Computed values

rSCAN predicts that CdSiSb2 (P4/mmm) (on the lattice of CuSiSb2) (remark: doubtful) has an average Fermi velocity of 10.89 10⁵ m/s.
PBE+rVV10L predicts that intermetallic La<sub>3</sub>Pb (Pm-3m, No. 221) (remark: doubtful) has an average Fermi velocity of 3.045 10⁵ m/s.
DFT-LDA predicts that GaAlNAs (P3m1, No. 156) (-2.4% (0001) biaxial strain) (remark: doubtful) has an average Fermi velocity of 4.218 10⁵ m/s.
GGA-PBEsol gives PtPdMn2 (C2/m) (remark: not the ground state) an average Fermi velocity of 3.580 10⁵ m/s and a maximum local spin moment of 3.626 μB. Experiment gives PtPdMn2 (alloy, P4/mmm) an ordered moment of 4.09 μB (for Mn, 296 K, neutron powder diffraction).
GGA-PBE gives Cu (Fm-3m, No. 225) (remark: doubtful) an average Fermi velocity of 10.89 10⁵ m/s.
GGA-PBEsol gives intermetallic Au<sub>2</sub>NiAg (F-43m, No. 216) an average Fermi velocity of 5.391 10⁵ m/s.
revPBE predicts that delta-TaN (Fm-3m, No. 225) has an average Fermi velocity of 9.872 10⁵ m/s.
r2SCAN+rVV10 predicts that InSbNAs (P3m1, No. 156) (cell parameters taken from InGaNAs) (remark: doubtful) has an average Fermi velocity of 5.097 10⁵ m/s.
GGA-PBE predicts that 2H-Au (under biaxial strain of +1.6% in the (11-20) plane, other dimensions fixed) has an average Fermi velocity of 12.68 10⁵ m/s and an avg. in-plane stress (+ = tension) of 3.790 GPa.
GGA-PBE gives B1 AgF an average Fermi velocity of 2.178 10⁵ m/s.
GGA-PBE gives nickel hydride (NiH) (Fm-3m, No. 225) an average Fermi velocity of 4.077 10⁵ m/s.
r²SCAN gives gold gallium selenide (AuGaSe<sub>2</sub>) (P3m1, No. 156) (remark: doubtful) an average Fermi velocity of 3.457 10⁵ m/s.
GGA-PBEsol gives A7 Sb (pressurized to 8 GPa) an average Fermi velocity of 6.901 10⁵ m/s.
GGA-PBEsol gives Li2InSn (Fm-3m) (at 8 GPa) (remark: doubtful) an average Fermi velocity of 11.91 10⁵ m/s.
GGA-PBE gives hexagonal close-packed Ir (+3% (11-20) biaxial strain) (remark: doubtful) an average Fermi velocity of 4.940 10⁵ m/s.
GGA-PBEsol gives L11 PtCu an average Fermi velocity of 7.515 10⁵ m/s.